Calculated properties

We ran r²SCAN on ScZn3GaS6 (R3m) and found that its formation energy is -1.17 eV per atom.
When HgZnTe2 (R3m) is calculated with Stillinger-Weber (force field) (remark: without LO-TO splitting), the highest zone-center phonon is 269 cm⁻¹.
When MgAu2Al (P4/mmm) is calculated with GGA-PBEsol (remark: without LO-TO splitting), the highest zone-center phonon is 269 cm⁻¹.
When SrIn2S4 (I422) is calculated with GGA-PBEsol, the lowest optical phonon at the zone centre (negative if imaginary) is 51.84 cm⁻¹, the mean electronic relative permittivity is 5.958, the long-wavelength refractive index (mean over directions) is 2.441 and the birefringence (extraordinary less ordinary index) is 0.324.
We ran PBEsol+DMFT on TiS2 (P21/c) and found that its largest lasting moment of a d shell in the paramagnet is 0.000 μB and its largest instantaneous moment of a d shell is 1.433 μB.
When Al2B2AsBi3 (C2) is calculated with r²SCAN (remark: doubtful: the gap is so narrow that the bands may be inverted), the hole mass (harmonic mean over directions) is 0.043 m_e.
In experiments on unstrained NiWO4 (P2/c), the ordered moment is 2.25 μB (single crystal, for Ni, single-crystal neutron diffraction). When NiWO4 (P2/c) (+3% biaxial strain in the (100) plane, other dimensions held) is calculated with r2SCAN+rVV10 (remark: not the ground state), the largest spin moment on one atom is 1.715 μB.
When H4SnNCl3 (R3) (at p = 3 GPa) is calculated with LDA, the lowest optical phonon at the zone centre (negative if imaginary) is 52.95 cm⁻¹.
We ran r²SCAN on RbKAs2F8 (C2) and found that its formation energy is -2.56 eV per atom.
When GeSi4C4Sn (I-4) is calculated with PET-OMat-S+D3(BJ) (machine-learned potential), the shear modulus (Hill average) is 122.2 GPa, the Young's modulus (Hill average) is 291.4 GPa, the elastic constant C11 is 291.7 GPa, the elastic constant C12 is 77.70 GPa, the elastic constant C13 is 102.2 GPa and the elastic constant C33 is 273.7 GPa.
In experiments on MgF2 (rutile, P42/mnm) at ambient pressure, the highest zone-centre phonon is 511.2 cm⁻¹ (single crystal, 300 K, Raman spectroscopy). When pyrite-type MgF2 (at p = 4 GPa) is calculated with GGA-PBEsol (remark: without LO-TO splitting), the highest zone-center phonon is 482 cm⁻¹.
When Ca3GeO (Pm-3m) is measured, the volume is 21.14 Å³/atom (diffraction). We ran LDA on Ca3GeO (Imma) and found that its volume is 19.7 Å³ per atom.
When W2Ti2S7Se (P3m1) is calculated with r2SCAN+SOC, the density of states within about 0.4 eV of the Fermi level is 0.256 states/eV per atom.
When MgSc3Pd2 (P4/mmm) is calculated with HISS, the density of states within about 0.2 eV of the Fermi level is 0.437 states/eV per atom, the shear modulus (Hill average) is 45.96 GPa, the Young's modulus (Hill average) is 116.1 GPa, the elastic constant C11 is 161.7 GPa, the elastic constant C12 is 66.95 GPa and the elastic constant C13 is 49.40 GPa.
When Sr6TiO8 (Fm-3m) is calculated with GGA-PBEsol, the formation energy is -2.93 eV per atom.
We ran r2SCAN+SOC on InGa2Al3Sb6 (P3m1) (+1% biaxial strain in the (11-20) plane) and found that its volume is 30.6 Å³ per atom.
When WNbMoAl (P4mm) (using the TiNbMoAl cell parameters) is calculated with LAK, the density of states within about 0.2 eV of the Fermi level is 0.834 states/eV per atom and the mean Fermi velocity is 2.789 10⁵ m/s.
When Ca2HfZrSb2P2 (P2/m) is calculated with rev-vdW-DF2, the density of states within about 0.4 eV of the Fermi level is 0.190 states/eV per atom and the energy of mixing from Ca2HfZrSb4 and Ca2HfZrP4 in the P2/m structure is 121.3 meV/atom.
When SiSSe (Ima2) (at p = 4 GPa) is calculated with DD-r2SCANH, the calculated band gap is 3.34 eV.
When KNaS (P63/mmc) is calculated with HSE06, the volume is 25.9 Å³ per atom.
When Hf3VP4 (P3m1) is calculated with TM, the formation energy is -1.18 eV per atom.
We ran HSE06 on Fr2Na3BrCl4 (Cm) and found that its calculated band gap is 5.54 eV.
We ran HSE06 on InGaSbAs (Cc) and found that its formation energy is -0.31 eV per atom.
We ran HSE06 on InGa3SbAs3 (Pm) and found that its formation energy is -0.36 eV per atom.